Simulation summary

Q: What does DFT (r2SCAN) give for the (301) face of Tc3CoRu9 (Pm)?
A: The surface energy per unit area is 2.5 J/m².

Q: What does RPBE give for the (001) surface of Y4Cu2AuSb8 (P-4m2)?
A: The adsorption energy of atomic hydrogen at the GGA-RPBE level is 0.33 eV, the energy of adsorption of OH (GGA-RPBE) is -0.84 eV and the RPBE adsorption energy difference ΔE_H − ΔE_OH is 1.17 eV.

Task: estimate the hybrid DFT (HSE06) result for Al3BN4 (Cm).
Answer: calculated Eg 5.3 eV

Q: What does DFT (r2SCAN) give for Ca7V3N9 (P21)?
A: The formation energy is -1.3 eV/atom.

Task: estimate the DFT (r2SCAN) result for YMnAl (Imma).
Answer: volume per atom 20 A^3/atom

Task: estimate the DFT (r2SCAN) result for the (101) surface of BaAl2O4 (P212121).
Answer: surface energy per unit area 1.4 J/m²

When NaFeO2 (R-3m) is measured, the saturation moment per atom is 1.25 μB (in a saturating field, pulsed-field magnetization to 25 T).
Q: What does r²SCAN+U give for β-sodium ferrite?
A: The net magnetic moment μ is 0.0 μB per atom.

Task: estimate the DFT (r2SCAN) result for Lu2NiAg (P4/mmm).
Answer: net magnetic moment μ 0.0 μB per atom